Crystal	Symmetry	Case	Functional	Remark	Result	experiment
Ge2As2Te5	P-3m1	(0001)-plane biaxial strain: +3%	HSE06@PBE	doubtful: the step to a band edge, which was taken from another method's bands, may not hold here	calculated smallest direct gap 0.534 eV	-
ordered Ge0.125Si0.875	R3m	(0001)-plane biaxial strain: +2%	GFN1-xTB (tight binding)	-	mean electron effective mass 0.35 electron masses	-
cubic InP	F-43m	-	GFN1-xTB (tight binding)	-	volume 26.7 Å³ per atom	volume = 25.03 Å³/atom (diffraction)
TiNbN2	Pmm2	-	DFT-PBEsol	-	transverse speed of sound in a polycrystal 5.172 km/s; elastic Debye temperature 790.5 K	-
Mo4SeTe7	P3m1	+1% uniaxial strain along [1-100]	HSE06@PBE	-	calculated band gap 0.86 eV	-
In2GaAlO6	P-6m2	-	SevenNet-l3i5 (machine-learned potential)	-	elastic constant C44 95.68 GPa; Poisson's ratio (Hill average) 0.305; longitudinal speed of sound in a polycrystal 6.726 km/s; transverse speed of sound in a polycrystal 3.560 km/s; elastic Debye temperature 522.9 K	-
rock-salt LiCl	Fm-3m	-	DFT-r2SCAN	-	volume 16.5 Å³ per atom	volume = 17.00 Å³/atom (diffraction)
SnGe3Se4	C2/m	-0.5% biaxial strain in the (001) plane	DFT-r2SCAN	-	longest distance from Sn to its first shell of neighbours 2.954 Å; strain normal to the (001) plane 0.249 %	-
hexagonal graphite (C)	-	(0001)-plane biaxial strain: +2%	GFN1-xTB (tight binding)	-	energy relative to the unstrained cell 30.20 meV/atom; mean in-plane stress, positive in tension 27.15 GPa	-
MgGeSn2O6	R3	-	DFT-PBE	-	formation energy -1.65 eV per atom	-
Hf2ZrTi2N5	I4/mmm	-	PET-OMat-S (machine-learned potential)	-	volume 11.1 Å³ per atom	-
B8N7P	Cm	under uniaxial strain of -0.8% in the [100] direction	DFT-PBE	-	lattice constant a 8.739 Å; lattice constant b 2.647 Å; lattice constant c 9.240 Å; density 3.400 g/cm³; mean distance to the nearest neighbour 1.587 Å; shortest distance from B to its first shell of neighbours 1.546 Å	-
1T-PtTe2	-	-	DFT (LDA)	-	volume 23.5 Å³ per atom	volume = 24.43 Å³/atom (diffraction)
FeAsCl	Pmn21	external pressure of 2.5 GPa	DFT-PBEsol	without LO-TO splitting	highest zone-center phonon frequency 386 cm⁻¹	-
Cu2ZnSiSe4	I-42m	-	PBEsol0	-	calculated band gap 2.30 eV	Cu2ZnSiSe4 (orthorhombic, wurtzite-derived, Pmn21): band gap = 2.2 eV
WS2	P63/mmc	+3.6% biaxial strain in the (0001) plane, other dimensions held	optB88-vdW	-	energy relative to the unstrained cell 41.19 meV/atom; mean in-plane stress, positive in tension 9.243 GPa	-
Cu2InAlS4	I-4	-	DFT-PBE	-	lattice constant a 5.454 Å; lattice constant c 10.90 Å; density 4.069 g/cm³; mean distance to the nearest neighbour 2.327 Å; shortest distance from Cu to its first shell of neighbours 2.323 Å; longest distance from Cu to its first shell of neighbours 2.341 Å	-
ZrSnS4	I-4	-	MACE-MPA-0 (machine-learned potential)	doubtful: it relaxed to a cell whose proportions differ from the given one's by over 8%	formation energy -0.75 eV per atom	-
K2Ni2Ta4O13	C2/m	-	PBE+U	-	lattice constant a 15.96 Å; lattice constant b 3.935 Å; lattice constant c 9.541 Å; β of the conventional cell 99.80 °	-
InAlO3	R32	-1.5% biaxial strain in the (11-20) plane	MACE-MPA-0 (machine-learned potential)	-	energy relative to the unstrained cell 4.813 meV/atom; mean in-plane stress, positive in tension -4.870 GPa	-
Mg3Cd3S5Se	P3m1	-	PET-OMAD-S (machine-learned potential)	-	lowest optical phonon at the zone centre (negative if imaginary) 46.37 cm⁻¹	-
LaInS3	P3m1	-	GW (G₀W₀@PBE)	-	calculated band gap 2.29 eV	-
Zr2TiPtSi4	Pm	+1% biaxial strain in the (001) plane	DFT-PBE	-	calculated band gap 0.00 eV	-
PbSiGe6	Amm2	under uniaxial strain of +0.8% in the [010] direction	DFT-PBE	doubtful: the k-mesh, or the interpolation on it, may be too coarse	density of states within about 0.2 eV of the Fermi level 0.090 states/eV per atom	-